Task: estimate the r²SCAN result for Ca6Si6O17(OH)2 (P-1).
Answer: density 2.69 g/cm³, energy above competing phases 4 meV/atom and cohesive energy 6.07 eV/atom
Experimentally, Ca6Si6O17(OH)2 (xonotlite, Ma2bc polytype, P2/c) has a density of 2.7 g/cm³ (calculated from X-ray cell).

Q: What does r²SCAN give for Ti3SnO8 (Cmmm)?
A: The net moment is 0.00 μB/atom.

Task: estimate the r2SCAN+rVV10 result for the (100) surface of rock-salt LaSb (Fm-3m).
Answer: work function 3.92 eV

Task: estimate the r²SCAN result for ZrNiSi2 (No. 63).
Answer: bulk modulus 169 GPa

Task: estimate the r²SCAN result for MnCo8 (No. 139).
Answer: density 8.71 g/cm³, energy above competing phases 44 meV/atom, cohesive energy 4.57 eV/atom and states at Fermi level 0.59 per eV per atom

Task: estimate the HSE result for MgHgZn2S4 (No. 121).
Answer: calculated least direct gap 2.69 eV and calculated band gap with spin-orbit coupling 2.67 eV

Q: What does r2SCAN+rVV10 give for Y2SiSe(100) (No. 141)?
A: The work function is 3.81 eV.

Task: estimate the r²SCAN result for ErPdSn (No. 189).
Answer: density 10.23 g/cm³, energy above competing phases -90 meV/atom and states at Fermi level 0.33 per eV per atom

Q: What does r²SCAN give for Sc3ZnN (No. 74)?
A: The energy of formation is -1.11 eV/atom.

Q: What does r2SCAN+rVV10 give for AcAgBi2(103) (No. 129)?
A: The surface energy is 0.85 J/m2.

Q: What does r²SCAN give for the (0001) facet of Na2S (sodium sulfide) (No. 194)?
A: The surface energy is 0.31 J/m2.

Task: estimate the r²SCAN result for SrCaMgP2 (No. 156).
Answer: calculated band gap 1.96 eV

Q: What does r2SCAN+rVV10 give for CaTh3N4(110) (No. 221)?
A: The work function is 2.43 eV.

Task: estimate the r2SCAN+U result for SrV4O9 (No. 85) (remark: the magnetic order is undecided).
Answer: net moment 0.00 μB/atom

Task: estimate the the RPA on formation and cohesion (on r2SCAN's orbitals) result for beta-lithium phosphate (No. 31).
Answer: cohesive energy by the RPA 4.80 eV per atom and formation energy by the RPA -2.61 eV per atom
Experiment gives it a formation enthalpy of -2096 kJ/mol (powder, 298.15 K, evaluated thermochemical data).

Q: What does r²SCAN give for GdCuO2 (No. 166)?
A: The gain of a spin spiral over the lowest collinear order is 0.5 meV per magnetic atom.